Benchmark for Ag6W3O8(TeO3)4 (C2/c)

Volume
- calculated, DFT (r2SCAN): 14.49 Å³/atom
- measured: 14.41 Å³/atom (293 K, diffraction)